Within r²SCAN0, 4H-tin disulfide (at 3 GPa) is found to have a calculated bandgap of 2.7 eV. When SnS2 (4-layer polytype, P63mc) at ambient pressure is measured, the band gap is 2.22 eV (optical absorption).

FI$_{3}$ [Cmc2$_{1}$, #36] was studied in r²SCAN+D4, where its calculated bandgap equals 1.2 eV.

stannite CdCu$_{2}$SiTe$_{4}$ (+1% (110) biaxial strain) was studied in DFT (PBEsol), where its calculated bandgap equals 0.3 eV.

Within GLLB-SC, ordered In$_{0.75}$Ga$_{0.25}$P$_{0.75}$As$_{0.25}$ [Amm2, #38] is found to have a calculated bandgap of 1.0 eV.

K2TlGaSe6 [Cm] was studied in TPSS, where its calculated bandgap equals 0.3 eV.

Within DD-r²SCANH, AsIRa$_{2}$ [R$\bar{3}$m, #166] (-3% [11$\bar{2}$0] uniaxial strain) is found to have a calculated bandgap of 2.3 eV.

Within B1WC, CuOTeY [P4/nmm, #129] is found to have a calculated bandgap of 2.2 eV.

FePt2Ni [P4/mmm] was studied in r²SCAN+rVV10, where its calculated bandgap equals 0.0 eV.

Within r²SCAN+rVV10, ordered Hg$_{0.5}$Zn$_{0.5}$S [Pna2$_{1}$, #33] is found to have a calculated bandgap of 1.1 eV.

BaH$_{6}$OsSr [F$\bar{4}$3m, #216] was studied in HISS, where its calculated bandgap equals 3.9 eV.

Within optB88-vdW, LuSc3In4 [I4/mmm] is found to have a calculated bandgap of 0.0 eV.

Within DD-r²SCANH, Bi4Te3S3 [Pmn21] (+1.5% shear strain between [010] and [100]) is found to have a calculated bandgap of 1.2 eV. Experimentally, unstrained Bi2Te1.5S1.5 (alloy, R-3m) has a band gap of 0.2 eV (ARPES at 10-80 K).

Cl$_{5}$Rb$_{2}$STa [I4mm, #107] was studied in hybrid DFT (HSE06), where its calculated bandgap equals 3.4 eV.

cadmium cyanamide [I$\bar{4}$2d, #122] was studied in hybrid DFT (HSE06), where its calculated bandgap equals 3.8 eV.

Within WC, RhSi$_{2}$V$_{2}$ [P4/mbm, #127] is found to have a calculated bandgap of 0.0 eV.

zinc telluride (+1.5% (111) biaxial strain) was studied in mTASK, where its calculated bandgap equals 2.4 eV. Experiment gives unstrained ZnTe (sphalerite, F-43m) a band gap of 2.2 eV.

HfNb$_{3}$ [Fm$\bar{3}$m, #225] was studied in OFR2, where its calculated bandgap equals 0.0 eV.

Within HISS, AlIrRuTa [R3m, #160] is found to have a calculated bandgap of 0.0 eV.

Ag$_{3}$Al [Pm$\bar{3}$m, #221] (in the unit cell of Ag$_{3}$In) was studied in hybrid DFT (HSE06), where its calculated bandgap equals 0.0 eV.

RbSrRhF6 [P312] was studied in r²SCAN-L, where its calculated bandgap equals 2.2 eV.

Within hybrid DFT (HSE06), CGe$_{2}$Si$_{2}$ [R3m, #160] is found to have a calculated bandgap of 0.0 eV.

Within DFT (LDA), BrCsO$_{6}$Pd [P312, #149] is found to have a calculated bandgap of 1.4 eV.

Cu$_{4}$PdYb [F$\bar{4}$3m, #216] was studied in hybrid DFT (HSE06), where its calculated bandgap equals 0.0 eV. As measured, it has a band gap of 0 eV (a metal, no gap).

ScGa2AlN4 [P-4m2] (-3% biaxial strain in the (110) plane) was studied in DFT (r2SCAN), where its calculated bandgap equals 2.7 eV.